Calculated properties

Q: What does DFT-PBE give for TeSe5 (No. 5)?
A: The transverse speed of sound in a polycrystal is 1.294 km/s and the elastic Debye temperature is 138.2 K.

Q: What does DFT (LDA) give for a two-dimensional structure of α-germanium selenide (2 layers)?
A: The theoretical smallest direct gap is 1.015 eV.
In experiments on GeSe (Pnma), the smallest direct gap is 1.52 eV (nanostructure, 4 layers, diffuse reflectance).